Calculated properties

| Formula | Space group | experiment | Method | Average volume per atom [Å^3/atom] |
|---|---|---|---|---|
| ErAl$_{2}$Si$_{2}$ | #164 | - | r2SCAN | 20 |
| tetragonal scheelite BiVO4 | I41/a | BiVO4 (Pbcn): volume 13.51 Å³/atom (diffraction) | r²SCAN+rVV10 | 13 |
| Al$_{15}$RuW$_{8}$O$_{48}$ | #149 | - | HSE06 | 9 |
| tetrapalladium sulfide (Pd$_{4}$S) | #114 | - | r2SCAN | 15 |